Simulation summary

Compound & Symmetry & Case & Functional & Calculated VBM–CBM gap [eV] & experiment \\
\hline
orthorhombic SiP & Cmc21 & on the r2SCAN+rVV10 structure & CAM-B3LYP & 4.6 & band gap = 1.71 eV \\
alpha-Sn & - & - & HSE06 & 0.0 & band gap = 0.0 eV (α, 0 K) \\
RuSe2 & Pa-3 & - & HSEsol & 1.3 & band gap = 0.9 eV \\
Zn3P2S8 & P-4n2 & on the r2SCAN structure & mTASK & 3.8 & band gap = 3.12 eV (optical) \\